tungsten (Pm-3n), +1.5% biaxial strain in the (001) plane, other dimensions held by hybrid DFT (HSE06) → calculated band gap 0.0 eV [observed: unstrained W (β, Pm-3n): band gap = 0 eV (a metal, no gap)]
TiCdTeO₆ (P312) by DFT (r2SCAN) (remark: without LO-TO splitting) → ω_max(Γ) 692 cm⁻¹
Mg₃PCl₃ (Pm) by DFT (r2SCAN) → mass density 1.826 g/cc, mean NN distance 2.426 Å, unit cell dimension a 6.589 Å, b 4.185 Å, c-axis lattice parameter 6.936 Å, lattice parameter β (conventional cell) 90.96 °
PdCo₃Ni₂ (P-6m2), -1.5% biaxial strain in the (11-20) plane, other dimensions held by PET-OMat-S (machine-learned potential) → min. optical phonon freq. at Γ (imag. as negative) 73.71 cm⁻¹
Cu₂SrGeSi (I4mm), on the lattice of SrAg2GeSi by DFT (PBEsol) → ab-plane electron-phonon resistivity at 300 K 22.35 μΩ·cm, phonon contribution to the c-axis resistivity at 300 K 13.08 μΩ·cm, λ 0.450, electronic MFP λe (T = 300 K) 7.867 nm
AlNi₆Ta (P4/mmm) by MACE-MPA-0 (machine-learned potential) → bulk modulus K 199 GPa
CrMo (Fd-3m) by DFT (PBEsol) → polycrystalline P-wave velocity 6.852 km/s, shear sound speed (polycrystalline) 3.622 km/s, θD from the mean sound velocity 508.3 K
BiInBa₂O₆ (Fm-3m) by DFT (PBEsol) → modulus of rigidity (Hill average) 74.38 GPa, aggregate Young's modulus Y (VRH) 186.6 GPa, C11 242.7 GPa, C12 68.61 GPa, C44 66.96 GPa, Poisson's ratio (Voigt–Reuss–Hill average) 0.254
Zn₂NiHf (F-43m), on the lattice of HfPdZn2 by MACE-MPA-0 (machine-learned potential) → min. optical phonon freq. at Γ (imag. as negative) 97.76 cm⁻¹
BaGe₂Sn₃ (P6/mmm) by HISS+SOC (remark: doubtful: the k-mesh, or the interpolation on it, may be too coarse) → density of states within about 0.2 eV of the Fermi energy 0.483 states/eV per atom
Mg2CdZnTe4 (Cm), +1.5% uniaxial strain along [010] by PET-OMat-S (machine-learned potential) → cell volume per atom 34 Å3/atom
TlAl₂Ir₃Mn₃Ta₃ (Imm2) by TM (remark: doubtful: it includes the strain energy of another functional's geometry) → E_f -0.4 eV per atom
Zn₅HgCdTe₇ (R3m) by Stillinger-Weber (force field) → cell volume per atom 30 Å3/atom
Na2Li (Cmcm) by PET-OMAD-S (machine-learned potential) → cell volume per atom 31 Å3/atom
In₂Ge₂S₇ (Fd-3m) by vdW-DF2 → calculated band gap 0.0 eV
In3SbTe2 (I4/mmm) by hybrid DFT (HSE06) → calculated band gap 0.0 eV
Ga₄Ni₃CoGe₄ (I-42m) by DFT (PBEsol) → cell volume per atom 14 Å3/atom
Pt₂NbMn (P4/mmm) by DFT (PBEsol) → cell volume per atom 15 Å3/atom
NiTiSi₄ (R-3m), +1.5% uniaxial strain along [11-20] by PET-OMat-S (machine-learned potential) → E_strained − E_unstrained 1.245 meV/atom, uniaxial normal stress (compression negative) 1.793 GPa
InAuYLi (F-43m) by DFT (PBEsol) → polycrystalline P-wave velocity 4.099 km/s, shear sound speed (polycrystalline) 2.327 km/s, θD from the mean sound velocity 287.1 K
TlIn₂RbSe₄ (P-6m2), +2% biaxial strain in the (10-10) plane by DFT (r2SCAN) → cell volume per atom 29 Å3/atom
WZrCrN₃ (P3m1) by PET-OMat-S (machine-learned potential) → E_f -0.7 eV per atom
rhombohedral CuScO₂ by r2SCAN+D3(BJ)-ATM → cell volume per atom 13 Å3/atom [observed: volume = 12.75 Å³/atom (diffraction)]
IrB (P63/mmc) by DFT (PBEsol) → bulk resistivity × MFP, c direction 13.52 10⁻¹⁶ Ω m²
ordered BeCd₀.₂₅Zn₀.₇₅S₂ (P3m1) by DFT (PBEsol) → θD from the mean sound velocity 427.1 K
Mn₂Ba₃O₅ (Immm), on the lattice of Ba3Cu2O5 by DFT (r2SCAN) → density of states within about 0.2 eV of the Fermi energy 0.133 states/eV per atom, DOS spin polarization near EF 9.56 %, highest spin magnetic moment among all atomic sites 3.249 μB
ZnAgSrGe₂ (I-4m2) by PET-OMat-S (machine-learned potential) → E_f -0.4 eV per atom
AgSe₂O₅ (C2/c) by vdW-DF2 → cell volume per atom 17 Å3/atom
CaAl2S4 (P-42m) by MS2 (remark: doubtful) → direction-averaged hole mass mh (harmonic mean) 1.180 m₀
Al₂PtLi (Fm-3m) by PET-OMat-S (machine-learned potential) → cell volume per atom 14 Å3/atom [observed: volume = 13.44 Å³/atom (diffraction)]
MnHf₂N (Cmcm) by mBEEF → net magnetization 0.9 μB/atom
TaAgCs₂Se₄ (Fddd) by sX-LDA → calculated band gap 2.6 eV